Benchmark for Li7Sn2 (Cmmm)

Volume
- expt.: 17.84 Å³/atom (diffraction)
- calculated, DFT (PBE): 17.75 Å³/atom
- calculated, r2SCAN+SOC: 17.7 Å³/atom
- calculated, PET-OMAD-S (machine-learned potential): 17.2 Å³/atom
- calculated, r2SCAN meta-GGA: 17.71 Å³/atom
- calculated, rev-vdW-DF2: 17.9 Å³/atom
- calculated, DFT (PBEsol): 17.18 Å³/atom
- calculated, AM05: 17.64 Å³/atom
- calculated, r2SCAN+rVV10: 17.68 Å³/atom
- calculated, PET-MAD-S 1.6 (machine-learned potential): 17.67 Å³/atom

Density
- expt.: 2.96 g/cm³ (orthorhombic, from lattice constants)
- calculated, DFT (PBEsol): 3.061 g/cm³
- calculated, DFT (PBE): 2.97 g/cm³
- calculated, r2SCAN meta-GGA: 2.98 g/cm³

Formation energy
- expt.: -366 kJ/mol, or -0.422 eV per atom (formation enthalpy, taking Li₁₃Sn₅'s enthalpy from a CALPHAD assessment, at 298 K, from hydrogen sorption equilibria)
- calculated, DFT (PBEsol): -0.403 eV/atom
- calculated, DFT (PBE): -0.382 eV/atom
- calculated, PET-OMAD-S (machine-learned potential): -0.403 eV/atom
- calculated, PET-MAD-S 1.6 (machine-learned potential): -0.417 eV/atom
- calculated, rev-vdW-DF2: -0.364 eV/atom
- calculated, AM05: -0.36 eV/atom
- calculated, r2SCAN meta-GGA: -0.41 eV/atom